DFT results

| Compound | Space group | Case | Theory | Remark | Result | experimental value |
|---|---|---|---|---|---|---|
| Li3N | P6/mmm | neutral Li monovacancy (V_Li) (6-fold site), calculated in a cell of 32 atoms | GGA-PBEsol | doubtful | M_tot per cell 0.933 μB | - |
| ZrCuSiAs | P4/nmm | neutral Cu-on-Si antisite, 32-atom cell, from the pure elements | PET-OMat-S (machine-learned potential) | - | formation energy E_f 1.05 eV | - |
| MnC2O6 | P2_1/c | 2D sheet, 1 layer thick | r2SCAN+rVV10 | - | magnetic moment per atom 0.33 μB per atom | - |
| HgCd4S5 | R3m | - | GGA-PBEsol | - | bulk modulus K 62 GPa | - |
| (110) CSi4 surface | C2/m | slab thickness = 7.1 Å | GGA-PBE | - | electron work function 4.53 eV | - |
| (110) zinc-blende AlAs surface | - | slab thickness = 6.0 Å | LDA | - | surface formation energy 0.96 J/m2 | - |
| Al3Ga2InP6 | Cm | - | GGA-PBEsol | - | mean bond length at the Ga site for 4-fold coordination 2.356 Å; mean bond length at the In site for 4-fold coordination 2.519 Å | - |
| Ga7AlSrBa | Cm | - | MACE-MPA-0 (machine-learned potential) | - | G_VRH 25.79 GPa; Young's modulus (Voigt–Reuss–Hill average) 64.99 GPa; ω_max(Γ) of the simulation cell 230.8 cm-1; mixing enthalpy with respect to C2/m BaSrGa8 and C2/m BaSrAl8 -9.003 meV per atom; Poisson's ratio (Voigt–Reuss–Hill average) 0.260; longitudinal sound velocity v_l (polycrystalline) 3.813 km/s | - |
| (0001) trigonal Te surface | - | slab thickness = 17.9 Å | HSE03 | - | computed direct gap E_g,dir 0.491 eV | bulk Te (P3121): band gap = 0.33 eV |
| TiGeO4 | Cmmm | - | GGA-PBEsol | - | volume 9.9 Å³ per atom | - |
| O1-NiO2 | P-3m1 | 2D sheet, 3L | LDA | - | ionisation energy 8.08 eV | - |
| AlYO3 | R32 | - | GGA-PBEsol | - | density 4.806 g/cm³; mean distance to the closest neighbouring atom 2.010 Å; a-axis lattice constant 5.331 Å; lattice parameter c 13.80 Å; mean bond length at the Y site for 6-fold coordination 2.252 Å | AlYO3 (Pnma): density = 5.37 g/cm³ (298 K, Ce-activated) |